| Crystal | Symmetry | Method | Remark | top zone-centre optical mode [cm⁻¹] | expt. |
|---|---|---|---|---|---|
| NaO<sub>5</sub>TeV | No. 14 | r2SCAN | without LO-TO splitting | 965 | - |
| Bi<sub>2</sub>SeTe<sub>2</sub> | No. 11 | r2SCAN+rVV10 | without LO-TO splitting | 163 | Bi2SeTe2 (ordered tetradymite, quintuple layers Te-Bi-Se-Bi-Te, R-3m): highest zone-centre phonon 154.6 cm⁻¹ (single crystal, 10 K, Raman scattering) |
| AuInSe<sub>2</sub> | No. 121 | r2SCAN+rVV10 | without LO-TO splitting | 237 | - |
| F<sub>5</sub>FeSr | No. 14 | r2SCAN+U | without LO-TO splitting | 575 | - |
| Ca<sub>5</sub>S<sub>4</sub>Se | No. 12 | r2SCAN | without LO-TO splitting | 280 | - |
| I<sub>4</sub>Mn<sub>3</sub>O<sub>4</sub>Sb<sub>2</sub> | No. 64 | r2SCAN+U+rVV10 | without LO-TO splitting | 700 | - |
| GaGeO3 | P-31m | r2SCAN | without LO-TO splitting | 797 | - |
| double perovskite Ba<sub>2</sub>MgO<sub>6</sub>Te | - | r2SCAN | without LO-TO splitting | 717 | highest zone-centre phonon 724 cm⁻¹ (powder, Raman) |